First-principles data

When rutile (TiO2) is calculated with rigid-ion Morse (force field) (remark: without LO-TO splitting), the highest-frequency Γ mode without LO–TO splitting is 883 1/cm. As measured, it has a highest zone-centre phonon of 826 cm⁻¹ (rutile, single crystal, B2g mode).
We ran DFT-PBEsol on CuPt-type InGaAs2 and found that its unit cell dimension a is 4.161 angstrom, its lattice parameter c is 20.43 angstrom, its crystallographic density Dx is 5.437 g/cm^3, its mean nearest-neighbour (NN) spacing is 2.506 angstrom, its shortest In–neighbor distance in the first coordination shell is 2.587 angstrom and its largest In–ligand distance in the first coordination shell is 2.630 angstrom.
We ran non-SCC DFTB (tight binding) on wurtzite SiC (from an initial WZ structure) and found that its total energy with respect to the Imm2 structure is -582.4 meV per atom.
We ran DFT (r2SCAN) on Ag3Sb [P63/mmc, #194] (remark: doubtful) and found that its DOS within ~0.2 eV of EF is 0.122 states/eV per atom.
When Ba2AlNbO6 [P4/mmm, #123] (same cell size and shape as Pb2AlNbO6) is calculated with DFT-PBEsol, the calculated smallest direct gap is 0.685 eV.
When RhCo3 [P-6m2, #187] is calculated with PET-OMat-S (machine-learned potential), the volume per atom is 12 A^3/atom.
We ran PET-MAD-S 1.6 (machine-learned potential) on an atomically thin sheet of ZnCl2 (biaxial strain ε∥ = -1%) and found that its E(ε) − E(0) is 1.478 meV per atom and its avg. in-plane σ2D (tension > 0) is -0.664 N/m.
When MoSeS [P-3m1, #164] is calculated with TASK, the calculated bandgap is 0.6 eV. Measurements on MoSeS (P3m1) find an optical gap of 1.78 eV (film, 1 layer, 0 K, photoluminescence of the neutral exciton).
We ran DFT (r2SCAN) on Na4ReN2S [P4/mmm] and found that its DOS within ~0.2 eV of EF is 0.175 states/eV per atom.
We ran GLLB-SC on an atomically thin sheet of ZrSe2 and found that its calculated smallest direct gap is 1.929 eV.
We ran DFT-PBEsol on tetragonal WSi2 [I4/mmm, #139] (remark: without LO-TO splitting) and found that its highest-frequency Γ mode without LO–TO splitting is 447 1/cm. As measured, WSi2 (I4/mmm) has a highest zone-centre phonon of 450 cm⁻¹ (film, Raman scattering).
We ran DFT-PBEsol on Ti2Te3 [P-31c] (+0.8% uniaxial strain along [0001]) and found that its DOS within ~0.4 eV of EF is 0.718 states/eV per atom, its E(ε) − E(0) is 0.203 meV per atom and its axial stress under uniaxial loading (tensile positive) is 0.575 GPa.
When Li2CoCl4 [Cmmm] (+1.6% uniaxial strain along [100]) is calculated with DFT-PBE, the min. optical phonon freq. at Γ (imag. as negative) is 96.29 1/cm.
We ran vdW-DF-cx on AuCdSn2 [P-3m1] and found that its formation energy per atom is 0.0 eV atom⁻¹.
When GdScFe4 [F-43m, #216] is calculated with DFT-PBEsol, the volume per atom is 14 A^3/atom.
We ran PET-MAD-S 1.6 (machine-learned potential) on AgAu2 [I4/mmm, #139] and found that its volume per atom is 18 A^3/atom.
We ran PET-OMat-S (machine-learned potential) on Zr5HfN6 [Pmmm, #47] and found that its G_VRH is 129.3 GPa, its Hill Young's modulus EH is 328.7 GPa, its Voigt-Reuss-Hill Poisson ratio ν_VRH is 0.271, its aggregate compressional wave velocity VP is 7.065 km s⁻¹, its aggregate shear-wave velocity VS is 3.959 km s⁻¹ and its Debye temperature (elastic) is 572.1 K.
When an atomically thin sheet of ScGe2SbS5 (uniaxially strained by +1% along a shortest lattice vector) is calculated with DFT-PBE, the mean nearest-neighbour (NN) spacing is 2.578 angstrom, the vertical distance between the top and bottom atoms is 12.43 angstrom, the shortest Ge–neighbor distance in the first coordination shell is 2.575 angstrom, the largest Ge–ligand distance in the first coordination shell is 2.915 angstrom and the in-plane lateral strain is 0.166 %.
When SrCd2As2 [P-3m1, #164] is calculated with PBE+D4, the calculated smallest direct gap is 0.181 eV.
We ran revPBE on FePt2Ni [P4/mmm, #123] (+1% uniaxial deformation along [001]) and found that its DOS within ~0.2 eV of EF is 0.794 states/eV per atom, its average band velocity magnitude at EF is 3.710 10⁵ m/s, its spin polarisation in the vicinity of the Fermi level is -53.66 % and its maximum local spin moment is 3.190 μ_B.
When SrPbRu2O6 [I-42m, #121] (+2% biaxial strain parallel to (110)) is calculated with DFT-PBEsol, the net magnetization is 0.3 μB per atom.
When MgPb2S2Se [P3m1, #156] is calculated with GW (G₀W₀@PBE), the calculated bandgap is 1.6 eV.
We ran DFT-PBE on CoPt3Si4 [Pm, #6] and found that its crystallographic density Dx is 10.91 g/cm^3, its mean nearest-neighbour (NN) spacing is 2.372 angstrom, its unit cell dimension a is 5.447 angstrom, its lattice parameter b is 3.546 angstrom, its lattice parameter c is 5.961 angstrom and its lattice parameter β (conventional cell) is 90.42 °.
We ran DFT-PBE on MgZnSe2 [P3m1, #156] and found that its unit cell dimension a is 4.147 angstrom, its lattice parameter c is 6.787 angstrom, its crystallographic density Dx is 4.069 g/cm^3, its mean nearest-neighbour (NN) spacing is 2.513 angstrom, its shortest Zn–neighbor distance in the first coordination shell is 2.486 angstrom and its largest Zn–ligand distance in the first coordination shell is 2.524 angstrom.